Computed values

[DFT (PBEsol)] CdZn7S6Te2 (P3m1) (remark: doubtful: the gap is so narrow that the bands may be crossed or inverted): calculated band gap = 0.07 eV
[HSE06+D3(BJ)] MgGeCS (Pmm2): calculated band gap = 1.20 eV
[r2SCAN0] InScN2 (Cm), on the lattice of InGaN2: calculated band gap = 3.95 eV
[DFT (PBEsol)] AlTaO4 (C2/m), -3% biaxial strain in the (001) plane: calculated band gap = 4.08 eV
[PBE0@PBE] Cs2SnGeBr6 (P4/m): calculated band gap = 1.51 eV [experiment: Cs2SnGeBr6 (alloy, Pm-3m): band gap = 1.9 eV (diffuse reflectance)]
[HSE06@PBE] Y2GeSiO7 (Cm): calculated band gap = 6.34 eV
[r2SCAN0+D4] BaSe2 (I4/mmm): calculated band gap = 2.80 eV
[DFT-LDA] Pb2ZrNbO6 (P4/mmm), at 10 GPa: calculated band gap = 0.00 eV